{"compound": "GeBr4", "space_group": "I-42m", "method": "HSE06+D3", "computed lowest direct band-gap energy E_dir [eV]": 4.532}
{"compound": "GeIn₂Te₄", "space_group": "I4̄, No. 82", "method": "HSE06", "computed electronic band gap [eV]": 1.08}
{"compound": "C₄H₆N₂O₄", "space_group": "P1̄, No. 2", "method": "r2SCAN+D3(BJ)-ATM", "average volume per atom [Å³ per atom]": 8.8, "measured": "volume 9.08 Å³/atom (150 K, diffraction)"}
{"compound": "UWB4", "space_group": "Cmmm", "system": "+2% biaxial strain in the (001) plane", "method": "PBEsol", "average volume per atom [Å³ per atom]": 10.4}
{"compound": "Ge2SSeTe2", "space_group": "P2", "method": "B1WC", "onset energy of strong light absorption (abs. coeff. 10/μm) [eV]": 2.237, "R at 589 nm [%]": 36.63, "n(589 nm)": 4.055, "589 nm extinction coefficient": 0.201, "n(193 nm)": 1.940, "193 nm extinction coefficient": 2.138}
{"compound": "Hf8Co", "space_group": "I4/mmm", "method": "r2SCAN", "ΔHf [eV per atom]": 0.13}
{"compound": "Cu₃AsS₂Se₂", "space_group": "Fmm2, No. 42", "system": "biaxially strained by +2.4% in the (100) plane", "method": "r2SCAN", "computed electronic band gap [eV]": 0.00}
{"compound": "potassium oxide (K₂O)", "system": "free-standing 2D crystal", "method": "PBEsol", "computed electronic band gap [eV]": 0.63}
{"compound": "TiSnVS₆", "space_group": "P3̄1c, No. 163", "method": "MS-PBEl", "remark": "doubtful: it includes the strain energy of another functional's geometry", "ΔHf [eV per atom]": -0.73}
{"compound": "Ag2Zn5Al", "space_group": "Pbam", "method": "r2SCAN", "D(E) averaged from about 0.4 eV below to about 0.4 eV above EF [states/eV per atom]": 0.298}
{"compound": "CoTi₂S₄", "space_group": "C2/m, No. 12", "system": "at 4 gigapascals", "method": "PET-OMat-S (machine-learned potential)", "average volume per atom [Å³ per atom]": 15.0}
{"compound": "CrAg2", "space_group": "Cmcm", "method": "PBEsol", "remark": "not the ground state", "average volume per atom [Å³ per atom]": 16.3}
{"compound": "magnesium metasilicate orthopyroxene", "system": "sheared by +4.5% between the [010] and [001] axes", "method": "SOGGA", "direction-averaged optical dielectric constant": 2.907, "n∞ (orientational average)": 1.705, "measured": "unstrained MgSiO3 (Pbca): electronic permittivity 2.69 (along b, 60 K, polarised infrared reflectance); unstrained MgSiO3 (enstatite, Pbca): refractive index 1.659 (at 589 nm, mean index)"}
{"compound": "CaAg2", "space_group": "P6/mmm", "method": "PBEsol", "D(E) averaged from about 0.2 eV below to about 0.2 eV above EF [states/eV per atom]": 0.358, "average Fermi velocity [10⁵ m/s]": 8.448, "G_VRH [GPa]": 18.63, "Young's modulus E in the Hill approximation [GPa]": 49.73, "C11 [GPa]": 106.3, "C12 [GPa]": 70.97}
{"compound": "Ba₃GeBr₂", "space_group": "Immm, No. 71", "method": "HSE06", "remark": "doubtful: it includes the strain energy of another functional's geometry", "ΔHf [eV per atom]": -1.56}
{"compound": "CH4N2S", "space_group": "P21212", "method": "TASK", "conduction-band effective mass [mₑ]": 1.56}